First-principles data

Q: What does r2SCAN give for calcium aluminum chromium fluoride (Ca2AlCrF10) [P-1, no. 2] (at p = 6 GPa)?
A: The theoretical E_g is 3.33 eV.

Task: estimate the r2SCAN result for tantalum niobium silicide (TaNb2Si2) [P4/mbm, no. 127] ((110) plane strained biaxially by +1.6%, remaining dimensions unchanged).
Answer: theoretical E_g 0.00 eV

Task: estimate the LDA result for ordered Hf0.25Ti0.75S2 [R-3m, no. 166].
Answer: theoretical E_g 0.00 eV

Task: estimate the DD-r²SCANH result for In5GaP5As [Pmm2, no. 25].
Answer: theoretical E_g 1.37 eV

Q: What does HSE06 give for Cu4STe3 [P4mm]?
A: The theoretical E_g is 0.00 eV.

Q: What does HSE06 give for LaAgGe2Al [I-4m2, no. 119]?
A: The theoretical E_g is 0.00 eV.

Q: What does AM05 give for ordered TiNi2Al0.5Ga0.5 [P4/mmm, no. 123] (remark: doubtful: it relaxed to a cell whose proportions differ from the given one's by over 8%)?
A: The theoretical E_g is 0.00 eV.

In the lab, Cs2AgBiCl6 (Fm-3m) shows an optical gap of 2.5 eV (from a Tauc plot for an indirect gap, at an unstated temperature, by diffuse reflectance, on a single crystal).
Q: What does HSE12s give for caesium silver bismuth chloride [P4/mmm, no. 123] (P4/mmm-type order, 67% pairs of dissimilar atoms)?
A: The theoretical E_g is 1.39 eV.

Task: estimate the N12-SX result for C10H2Cl2O2S2 [P21/c] (at 6 GPa).
Answer: theoretical E_g 0.93 eV

Q: What does optB88-vdW give for ordered Ta0.5Nb0.5Mo [Pmmm, no. 47] (-3% equibiaxial strain in (010))?
A: The theoretical E_g is 0.00 eV.

Q: What does HSE06 give for ordered Sn0.25Si0.75Pb2 [P3m1, no. 156]?
A: The theoretical E_g is 0.00 eV.

Task: estimate the HSE06 result for TiRh2Al5 intermetallic [P2/m, no. 10].
Answer: theoretical E_g 0.00 eV

In experiments on Ar (solid, Fm-3m), the band gap is 14.16 eV (4.2 K, exciton absorption series limit).
Q: What does HSE06+D3 give for Ar [R-3m]?
A: The theoretical E_g is 10.20 eV.

As measured, unstrained SiC (4H, P63mc) has a band gap of 3.26 eV (below 5 K).
Task: estimate the r2SCAN result for 21H-SiC [P3m1] (+1% biaxial strain in the (0001) plane).
Answer: theoretical E_g 1.95 eV

Q: What does RS-DDH give for Rb2TeCl4Br2 [I4/mmm, no. 139] (-0.8% [110] uniaxial strain)?
A: The theoretical E_g is 3.87 eV.

Q: What does vdW-DF2 give for BaSr2Mg3O6 [C2]?
A: The theoretical E_g is 3.22 eV.